ScGa2AlO6 (space group R3) by DFT (r2SCAN) -> formation energy -2.78 eV per atom
LuNiGa5 (space group P4/mmm) by DFT (r2SCAN) -> formation energy -0.46 eV per atom
SrMgH4 (space group Cmc21) by DFT (r2SCAN) -> formation energy -0.49 eV per atom
Cs2SrH4 (space group I4/mmm) by DFT (r2SCAN) -> formation energy -0.42 eV per atom
La2SbCl2 (space group P-3m1) by vdW-DF3-opt2 -> formation energy -1.94 eV per atom
Sc2CF2 (space group P-3m1) by DFT (r2SCAN) -> formation energy -2.70 eV per atom
BaPd (space group Fm-3m) by r2SCAN+rVV10 -> formation energy -0.42 eV per atom
BaNiTeO6 (space group P312) by r2SCAN+U -> formation energy -1.64 eV per atom
CaThTe3 (space group C2/m) by DFT (r2SCAN) -> formation energy -1.60 eV per atom
NdBO3 (space group P21/m) by DFT (r2SCAN) -> formation energy -3.28 eV per atom
TiCoGa5 (space group Cmmm) by DFT (r2SCAN) -> formation energy -0.20 eV per atom
C3S (space group P4/ncc) by DFT (r2SCAN) -> formation energy -3.29 eV per atom [observed: Ca3SiO5 (phase not stated): formation enthalpy -2929.2 kJ/mol, or -3.3732 eV/atom (single crystal, 298 K)]
calcium metavanadate (space group C2/m) by DFT (r2SCAN) -> formation energy -2.82 eV per atom [observed: formation enthalpy -2329 kJ/mol (298 K, Kubaschewski's thermochemical tables)]
Ni4GaGe3 (space group P21/m) by DFT (r2SCAN) -> formation energy -0.28 eV per atom
AgSe (space group Fm-3m) by DFT (r2SCAN) -> formation energy -0.06 eV per atom
ScAlAs2 (space group P3m1) by HSE06+D3 -> formation energy -0.84 eV per atom
strontium magnesium molybdenum oxide (space group I4/m) by r2SCAN+rVV10 -> formation energy -2.96 eV per atom
Sr2Ir2Al (space group C2/c) by DFT (PBE) -> formation energy -0.47 eV per atom
Ba2Bi (space group P63/mmc) by DFT (PBE) -> formation energy -0.71 eV per atom
ThZrIr2Sb2 (space group Pmn21) by r2SCAN+D4 -> formation energy -1.05 eV per atom
UPt3 (space group Pm-3m) by DFT (r2SCAN) -> formation energy -0.87 eV per atom
LaScCu2 (space group P4/mmm) by DFT (r2SCAN) -> formation energy -0.17 eV per atom
tetragonal bismuthyl chloride (space group P4/nmm) by DFT (r2SCAN) -> formation energy -1.41 eV per atom [observed: formation enthalpy -366.9 kJ/mol (tetragonal, 298 K)]
MgPd2Sb (space group Fm-3m) by DFT (r2SCAN) -> formation energy -0.59 eV per atom